Simulation summary

## Au2Al3Si5 [Cmcm]
r2SCAN results
heat of formation: -0.14 eV/atom

## FeTiW2 [Fm-3m]
r2SCAN results
average volume per atom: 14.6 Å3/atom

## Sc2S3 [Pbcn]
r2SCAN+rVV10 results
calculated band gap: 1.57 eV
measured: Sc2S3 (Fddd): optical gap 2.53 eV (at an unstated temperature, by diffuse reflectance, on a powder)

## Ag3ScZrTe5 [C2/m]
r2SCAN+rVV10 results
heat of formation: -0.62 eV/atom

## FeO4Os [P2_12_12], start: r²SCAN
DFT (r2SCAN) results
r2SCAN mean-field band gap underlying one-shot GW: 0.34 eV

## Mn5TaW2O12 [P1]
r2SCAN+U results
calculated band gap: 1.31 eV

## Cu2O6Se [P-1]
r2SCAN+rVV10 results
average volume per atom: 12.5 Å3/atom

## Co9Tc2W [P-3m1], spin-restricted
r2SCAN results
heat of formation: 0.29 eV/atom

## Bi2SiTe5 [C2/m]
r2SCAN+rVV10 results
average volume per atom: 33.5 Å3/atom

## YSe2S [Cmcm]
rev-vdW-DF2 results
ρ_calc: 5.28 g/cm³
ΔE vs. competing phases: -29 meV atom⁻¹
density of states at the Fermi level: 0.17 per eV per atom

## (110) inverse perovskite Ca3OSn surface
r2SCAN results
ionization energy: 1.87 eV

## CuTiS2 [P3m1]
r2SCAN results
B_0: 99 GPa

## GaO3Ti [P-31m]
r2SCAN+U results
net spin moment: 0.00 μB/atom

## AsCuSr [P6_3/mmc]
r2SCAN+U results
net spin moment: 0.00 μB/atom

## Be6FeMn2Nb4 [R-3m]
r2SCAN results
heat of formation: -0.12 eV/atom

## AgCuGeSe3 [Cc], no spin
r2SCAN+rVV10 results
average volume per atom: 23.1 Å3/atom